Simulation summary

MACE-MPA-0 (machine-learned potential) run on L12 Pt3Sn [Pm-3m], at a pressure of 2.5 GPa finished: volume = 16.5 Å3/atom; vs measured: Pt3Sn (Pm-3m) at ambient pressure: volume = 16.00 Å³/atom (diffraction)
HSE06@PBE run on SrAl2ZrO6 [I-42m] finished: calculated min. direct gap = 4.682 eV
DFT (PBE) run on RuNi2Si6 [P-3m1], +4.5% shear strain between [11-20] and [1-100] finished: average nearest-neighbor distance = 2.361 Å, distance from silicon to the closest atom in its first coordination shell = 2.336 Å, longest Si–X distance (X = first-shell neighbor) = 2.984 Å
r2SCAN meta-GGA run on ZrSi2O6 [C222], +2.4% equibiaxial strain in (001) (remark: doubtful) finished: hole eff. mass (directional harmonic avg.) = 1.993 m₀